## ZrTaCSi (space group R3m), 6 GPa
GGA-PBE results
volume: 14.6 Å³ per atom

## LiF (space group Pm-3m)
r2SCAN meta-GGA results
density: 2.740 g/cm³
mean distance to the nearest neighbour: 2.169 Å
lattice constant a: 2.505 Å
shortest distance from Li to another atom: 2.169 Å
expt.: LiF (rock-salt, Fm-3m): density 2.6 g/cm³

## ordered Hf0.5Zr0.5S2 (space group P2/m), +4.5% [010]/[100] shear strain
PBE+D3(BJ) results
mean distance to the nearest neighbour: 2.537 Å
shortest distance from S to its first shell of neighbours: 2.534 Å
longest distance from S to its first shell of neighbours: 2.557 Å

## AsAl2BN4 (space group Pm)
GGA-PBEsol results
calculated band gap: 1.29 eV

## NbMo (space group Cmmm)
DFT-LDA results
longest distance from Nb to its first shell of neighbours: 2.759 Å

## GaAl2B2As5 (space group Imm2), ε_[100] = -2%, uniaxial
r2SCAN meta-GGA results
calculated smallest direct gap: 0.651 eV

## tetradymite-type Sb2SeTe2, +0.75% equibiaxial strain in (0001)
MACE-MPA-0+D3(BJ) (machine-learned potential) results
volume: 29.9 Å³ per atom
expt.: unstrained Sb2SeTe2 (R-3m): volume 30.32 Å³/atom (302 K, diffraction)

## D022 TiAl3, biaxially strained by +3% in the (001) plane, cell otherwise fixed
GGA-PBEsol results
density of states within about 0.2 eV of the Fermi level: 0.514 states/eV per atom
mean Fermi velocity: 4.109 10⁵ m/s
mean in-plane stress, positive in tension: 7.566 GPa